PBEsol predicts that NiAs-type MoN (-4.5% uniaxial strain along [1-100], other dimensions held) has a calculated VBM–CBM gap of 0.00 eV. Measurements on unstrained MoN (P63mc) find a band gap of 0 eV (a metal, no gap).
HSE06@PBE predicts that AgI [Fm-3m, #225] (-0.8% biaxial strain in the (001) plane) has a calculated minimum direct energy gap of 3.585 eV. As measured, unstrained AgI (P63mc) has a band gap of 2.8 eV.
r2SCAN gives cubic perovskite PaBaO3 a largest on-site spin moment of 0.720 μB.
r2SCAN predicts that BiCrMg2O6 [Cmcm, #63] has a total magnetic moment per atom of 0.10 μB per atom.
HSEsol gives ideal beta-cristobalite SiO2 a calculated minimum direct energy gap of 7.216 eV. In experiments on SiO2 (P42/mnm), the optical gap is 8.75 eV (single crystal, 290 K, optical absorption threshold).
PBE+D3(BJ) gives ReTi3S8 [P-6m2, #187] a total magnetic moment per atom of 0.01 μB per atom.
r²SCAN+rVV10 gives Mo3TaS5Te3 [Pm, #6] (-2.4% biaxial strain in the (001) plane) an electronic DOS in a window of about ±0.4 eV centered on the Fermi energy of 0.247 states/eV per atom.
PBEsol gives Ni2PdFe2Mn [Cm, #8] (+2.4% biaxial strain in the (001) plane, other dimensions held) an electronic DOS in a window of about ±0.2 eV centered on the Fermi energy of 0.747 states/eV per atom, a DOS spin polarization near E_F of -40.99 %, a largest on-site spin moment of 3.407 μB and a mean in-plane stress σ_∥ (positive = tensile) of 8.886 GPa.
r²SCAN+rVV10 predicts that h-BN (-4.5% biaxial strain in the (0001) plane) (remark: doubtful) has a harmonic average of the effective mass of holes over crystal directions of 0.941 m_0.
PBE+U gives Li2MnGeO5 [P4/nmm] a volume per atom of 10.8 Å^3/atom.
GFN1-xTB (tight binding) gives zinc-blende GaN [F-43m] (+1% uniaxial strain along [111]) a volume per atom of 13.0 Å^3/atom. In experiments on unstrained GaN (P63mc), the volume is 11.52 Å³/atom (diffraction).
PBEsol predicts that Hf2InKSe6 [Amm2, #38] (at 6 GPa) has a volume per atom of 24.1 Å^3/atom.
PET-OMAD-S (machine-learned potential) predicts that Ga7AlP3As5 [Cm] has a formation energy of -0.35 eV/atom.
SevenNet-l3i5 (machine-learned potential) gives NiCoSi2 [Pmn21, #31] (+3% biaxial strain in the (100) plane) (remark: doubtful: it relaxed to a cell whose proportions differ from the given one's by over 8%) an E_strain of 7.445 meV/atom and a mean in-plane stress σ_∥ (positive = tensile) of 3.930 GPa.
PET-OMAD-S (machine-learned potential) predicts that Ga2PAs [P3m1] has a volume per atom of 21.4 Å^3/atom.
rigid-ion Morse (force field) predicts that ZrSnSr2O6 [Amm2, #38] (at 8 GPa) has a volume per atom of 13.4 Å^3/atom.
PW91 gives Bi2Se [P-3m1] (+1% biaxial strain in the (10-10) plane) (remark: doubtful) an electronic DOS in a window of about ±0.4 eV centered on the Fermi energy of 0.467 states/eV per atom.
GFN1-xTB (tight binding) predicts that ordered Ge0.25Si0.75 [P3m1, #156] (+1% biaxial strain in the (10-10) plane) has a lowest optical-branch frequency at the BZ center (negative for an imaginary mode) of 79.40 cm^-1.
PBEsol gives ordered Sc0.5In0.5N [C2/m, #12] a d_min(Sc–first shell) of 2.229 Å and a longest center-to-vertex distance in the Sc coordination polyhedron of 2.283 Å.
PBE gives Al2GaInSc8N12 [P-1, #2] (-4.5% biaxial strain in the (001) plane) (remark: doubtful) an average high-frequency dielectric constant of 9.755 and a directionally averaged long-wavelength refractive index of 3.123.
LDA gives V2LiO4 [Fd-3m, #227] (-3% uniaxial strain along [001]) a total magnetic moment per atom of 0.31 μB per atom.
PBE+D3(BJ) gives ReMo3S5Se3 [Pm, #6] (+0.75% biaxial strain in the (001) plane) an electronic DOS in a window of about ±0.4 eV centered on the Fermi energy of 0.271 states/eV per atom, an E_strain of 1.225 meV/atom and a mean in-plane stress σ_∥ (positive = tensile) of 1.691 GPa.
rev-vdW-DF2 gives Ge4SSe3 [Pm] a formation energy of -0.28 eV/atom.
PBEsol predicts that CsCl-type AlRh has an electronic DOS in a window of about ±0.2 eV centered on the Fermi energy of 0.266 states/eV per atom, an average Fermi velocity of 5.694 10⁵ m/s, a Hill-averaged shear modulus G_H of 100.4 GPa, a VRH Young's modulus of 260.5 GPa, an elastic stiffness c11 of 315.9 GPa and an elastic stiffness c12 of 162.5 GPa.
vdW-DF2 predicts that AgNi [R-3m, #166] has a K_0 of 97 GPa.
PBEsol0 gives marcasite-type FeP2 [Pnnm, #58] a calculated VBM–CBM gap of 2.34 eV. Experiment gives it a band gap of 0.37 eV.
rigid-ion Morse (force field) predicts that ordered Ba0.5Sr0.5ZrO3 [R3m, #160] (remark: doubtful) has a volume per atom of 14.6 Å^3/atom.
PBEsol gives Sc2InGaO6 [P1] (P1 order with 57% unlike pairs) an electron band mass of 0.39 m_0.
WC predicts that AgCo [P-6m2, #187] (-1% uniaxial strain along [11-20]) has a total magnetic moment per atom of 0.88 μB per atom.
PBE+D3 gives AlIn5P6 [Cm, #8] (remark: doubtful: it includes the strain energy of another functional's geometry) a formation energy of -0.34 eV/atom.
MACE-MPA-0 (machine-learned potential) predicts that Ag2AlBZrO6 [R3m, #160] has a formation energy of -2.07 eV/atom.
PET-OMat-S+D3(BJ) (machine-learned potential) predicts that BiSbSeTe2 [Cm, #8] has a formation energy of -0.22 eV/atom.